ordered Hf0.5Ti0.5O2 (space group Cm) (+1% isotropic strain within the (010) plane) was studied in DFT (r2SCAN), where its E_strain equals 2.599 meV/atom and its avg. in-plane stress (+ = tension) equals 3.356 GPa.

Fe2 Ni1 Pd1 Pt2 (space group Cm) (+3.6% axial strain in the [100] direction) was studied in DFT (PBEsol), where its density of states within about 0.2 eV of the Fermi energy equals 0.866 states/eV per atom, its spin polarisation of the electronic states near the Fermi level equals -49.71 % and its largest atomic spin magnetic moment equals 2.959 μB.

Within HSE06@PBE, an atomically thin sheet of Mo1 Te2 is found to have a calculated smallest valence-to-conduction band gap at the same k-point of 1.724 eV.

Within LAK, ZrW2NbC4 (space group Pmm2) (at 5 GPa) is found to have a density of states within about 0.2 eV of the Fermi energy of 0.510 states/eV per atom.

Within DFT (LDA), Ag1 Cu1 (space group P4/mmm) (+3% axial strain in the [001] direction) is found to have a density of states within about 0.2 eV of the Fermi energy of 0.258 states/eV per atom and a mean Fermi speed of 10.63 10⁵ m/s.

ordered CuIn0.5Ga0.5O2 (space group P-3m1) was studied in PBE+U+D3(BJ), where its electron effective mass m* equals 0.32 m0.

Within DFT (r2SCAN), Ag1 O6 V2 Y1 (space group Pmn2_1) is found to have a magnetic moment per atom of 0.00 μ_B/atom.

La1 P12 Ru4 (space group Im-3) was studied in DFT (r2SCAN) (remark: doubtful), where its density of states within about 0.4 eV of the Fermi energy equals 0.165 states/eV per atom.

zinc-blende Si0.5Ge0.5 was studied in MS2 (remark: doubtful: it includes the strain energy of another functional's geometry), where its enthalpy of formation equals 0.04 eV/atom.

PbHg2SeTe2 (space group Imm2) (on the lattice of PbCd2SeTe2) was studied in PW91 (remark: doubtful), where its electron effective mass m* equals 0.21 m0.

An atomically thin sheet of Ga1 Li1 S1 Se1 was studied in DFT (LDA) (remark: doubtful: the cell's symmetry or starting geometry may have kept it from a lower structure), where its work function equals 6.64 eV.

Within RPBE, Bi2 O6 Pb1 Sn1 (space group R3) (+2% isotropic strain within the (10-10) plane) is found to have a harmonic mean of the directional hole effective masses of 1.374 m0.

Hg1 N1 Sb1 Si1 (space group P3m1) was studied in DFT (PBE), where its ρ_calc equals 6.794 g/cm³, its ⟨dNN⟩ equals 2.109 Å, its a-axis length equals 3.956 Å, its unit-cell edge length c equals 6.572 Å and its average distance from the Sb site to its 4 nearest neighbors equals 2.669 Å.

Within DFT (PBEsol), MnFeCo2 (space group Imm2) (-1.2% biaxial strain in the (001) plane) is found to have a longest Fe bond length in the first coordination shell of 2.833 Å and a strain component in the direction normal to (001) of 0.610 %.

Al2AsP (space group R3m) was studied in DFT (PBEsol), where its volume per atom equals 21.7 Å³/atom.

Within PET-OMAD-S (machine-learned potential), B1 Cu1 Se2 (space group P3m1) is found to have a Hill shear modulus of 23.63 GPa, an aggregate Young's modulus Y (VRH) of 64.93 GPa, a C11 of 99.78 GPa, a C12 of 77.74 GPa, a C13 of 58.05 GPa and a C33 of 207.1 GPa.

kyanite (Al2SiO5) (+1.5% axial strain in the [001] direction) was studied in DFT (PBEsol), where its volume per atom equals 9.3 Å³/atom. Measurements on unstrained Al2SiO5 (P-1) find a volume of 9.13 Å³/atom (diffraction).

Within DFT (LDA), ordered Cd0.5Hg0.5S0.75Se0.25 (space group P3m1) (+1% isotropic strain within the (10-10) plane) is found to have a volume per atom of 25.5 Å³/atom.

Within DFT (r2SCAN), ordered Ga0.5Al0.5N (space group P3m1) (+0.8% isotropic strain within the (0001) plane) is found to have an electron effective mass m* of 0.27 m0.

ordered Ga0.5Al0.5Sb (space group Pmc2_1) (applied [100]–[010] shear of +1.8%) was studied in HSE06@PBE, where its calculated smallest valence-to-conduction band gap at the same k-point equals 0.916 eV.

Within PET-MAD-S 1.6 (machine-learned potential), cubic CdF2 is found to have a volume per atom of 13.0 Å³/atom. In the lab, CdF2 (Fm-3m) shows a volume of 13.03 Å³/atom (diffraction).

rock-salt VC was studied in DFT (r2SCAN) (remark: without LO-TO splitting), where its highest optical phonon frequency at Γ equals 535 1/cm.

Within GLLB-SC, tetragonal HfO2 (-1.2% isotropic strain within the (100) plane) (remark: doubtful) is found to have a harmonic mean of the directional hole effective masses of 1.230 m0.

An atomically thin sheet of Ge1 Te1 was studied in MACE-MPA-0 (machine-learned potential) (remark: doubtful: it relaxed to a cell whose proportions differ from the given one's by over 8%), where its lowest Γ-point phonon frequency excluding acoustic modes (imaginary reported as negative) equals 53.98 1/cm.